Calculated properties

crystal; symmetry; case; observed; functional; remark; result
Co-Ag-Au compound Co₅Ag₆Au; No. 156; in the Co₅Ag₆Cu lattice; -; PBE; -; magnetic moment 0.74 μB per atom
Bi2GaSbTe6; -; sheet; -; r2SCAN; -; "mean distance to the nearest neighbour 2.912 Å; height between the outermost atoms 7.641 Å; lattice constant a 4.238 Å; lattice constant b 7.534 Å; mean distance from the Ga site to its 6 nearest neighbours 3.015 Å"
Ti2N2O; Cmc21; -3% uniaxial strain along [001], other dimensions held; -; PBE; -; "energy relative to the unstrained cell 5.964 meV/atom; uniaxial stress, positive in tension -3.250 GPa"
tungsten molybdenum silicide W₂MoSi₆; No. 21; under biaxial strain of +1.6% in the (100) plane; -; PBEsol; -; volume 13.6 Å³ per atom
AlGaAsSb; No. 25; in the GaAlPSb lattice; -; PBEsol; without LO-TO splitting; highest zone-center phonon 364 cm⁻¹
cubic GaN; -; [001] axis strained by +2.25%, remaining dimensions unchanged; unstrained GaN (zincblende, F-43m): band gap = 3.3 eV (0 K, direct); GW (G₀W₀@PBE); -; computed band gap 2.18 eV
cubic GeTe; Fm-3m; -; volume = 26.81 Å³/atom (diffraction); PBE; -; volume 27.2 Å³ per atom
ordered Ta₀.₇₅Nb₀.₂₅Ni₂; No. 156; sheared by +3% between the [0001] and [1-100] axes; -; AM05; -; density of states within about 0.4 eV of the Fermi level 1.273 states/eV per atom
In6WO12; R-3; -1% uniaxial strain along [1-100]; -; PBEsol; -; computed band gap 2.10 eV
ordered Ga₀.₅Al₀.₅P; No. 160; under biaxial strain of +1.5% in the (0001) plane; -; PBEsol; -; "energy relative to the unstrained cell 5.124 meV/atom; mean in-plane stress, positive in tension 2.735 GPa"
ZnGeN₂; No. 160; -; -; MACE-MPA-0 (machine-learned potential); -; bulk modulus 147 GPa
titanium sulfide TiS₂; -; isolated sheet, in the TiSe₂ lattice; -; WC; -; computed band gap 0.34 eV
tungsten titanium niobium sulfide WTi₂NbS₈; No. 187; -; -; r2SCAN; doubtful: the average over energy may be far from the value at the Fermi level itself, and can even change the other way; density of states within about 0.4 eV of the Fermi level 0.349 states/eV per atom
Fe-Co-Ni compound Fe₆Co₅Ni; No. 47; -; -; PBEsol; -; formation energy 0.00 eV per atom
TaZrCN; No. 160; -; -; r2SCAN+rVV10; -; volume 11.6 Å³ per atom
InSi2VO8; I-4m2; -; -; PBEsol; -; hole mass (harmonic mean over directions) 2.125 m_e
wurtzite CdSe; No. 186; [0001] axis strained by +3%, remaining dimensions unchanged; -; PBEsol; -; "mean distance to the nearest neighbour 2.659 Å; shortest distance from Se to its first shell of neighbours 2.659 Å; longest distance from Se to its first shell of neighbours 2.680 Å"
Pd-Pt-Ni compound PdPtNi₂; No. 99; in the CoPtNi₂ lattice; -; rSCAN; -; computed band gap 0.00 eV
lanthanum aluminum oxide LaAlO₃; No. 74; under uniaxial strain of +2% in the [001] direction; -; PBEsol; -; "energy relative to the unstrained cell 4.028 meV/atom; uniaxial stress, positive in tension 6.183 GPa"
Sr2RuFeO6; Fm-3m; -; -; MACE-MPA-0 (machine-learned potential); -; "shear modulus (Hill average) 72.12 GPa; Young's modulus (Hill average) 188.6 GPa; elastic constant C11 265.4 GPa; elastic constant C12 112.6 GPa; elastic constant C44 69.41 GPa; Poisson's ratio (Hill average) 0.308"
yttrium aluminum nitride YAl₃N₄; No. 221; in the ScAl₃N₄ lattice; -; PBEsol; -; computed smallest direct gap 1.472 eV
w-InN; -; under biaxial strain of +1.2% in the (0001) plane; unstrained InN (P63mc): volume = 15.39 Å³/atom (diffraction); PBE; -; volume 16.3 Å³ per atom
gallium aluminum oxide GaAlO₃; No. 8; under biaxial strain of +1% in the (001) plane; GaAlO3 (alloy, R-3c): band gap = 6.45 eV (film, XPS energy-loss onset); optB88-vdW; -; computed smallest direct gap 3.240 eV
MoRu3; P63/mmc; +1.5% biaxial strain in the (0001) plane; -; r2SCAN; doubtful; energy relative to the unstrained cell 12.04 meV/atom
SbB₃P₄; No. 38; -; -; HSE06; -; computed band gap 0.00 eV
Zr2W2C3; R3m; +1% biaxial strain in the (0001) plane; -; r2SCAN; -; "lattice constant a 3.197 Å; lattice constant c 30.46 Å; density 10.83 g/cm³; mean distance to the nearest neighbour 2.201 Å; shortest distance from W to its first shell of neighbours 2.115 Å; longest distance from W to its first shell of neighbours 2.143 Å"
MoGeC₂; No. 186; at 6 GPa; -; PBE; -; density of states at the Fermi level 0.217 states/eV per atom
ordered Na₀.₅K₀.₅Cl; No. 166; -; Na0.5K0.5Cl (alloy, Fm-3m): density = 2.0538 g/cm³ (X-ray density from lattice constant); PBE; -; "density 2.006 g/cm³; mean distance to the nearest neighbour 2.969 Å; lattice constant a 4.253 Å; lattice constant c 21.08 Å; mean distance from the K site to its 6 nearest neighbours 3.133 Å"
Au; No. 225; -; volume = 16.88 Å³/atom (293 K, diffraction); LDA; -; volume 16.9 Å³ per atom
BaSrCaMgGe2O8; P3m1; -; -; rigid-ion Morse (force field); -; lowest optical phonon at the zone centre (negative if imaginary) -166.6 cm⁻¹
δ′-Ti₂N; No. 141; at 5 GPa; -; LAK; -; density of states within about 0.2 eV of the Fermi level 0.402 states/eV per atom
lithium silver sulfide LiAgS; No. 216; -; -; LDA; -; computed smallest direct gap 0.424 eV